C11b NbSi2 (I4/mmm)
functional: optB88-vdW
volume: 15.2 Å³/atom
observed: NbSi2 (P6222): volume 14.60 Å³/atom (diffraction)

orthorhombic WMoRu₂Co₄ (Amm2, orthorhombic)
functional: BLYP
volume: 12.9 Å³/atom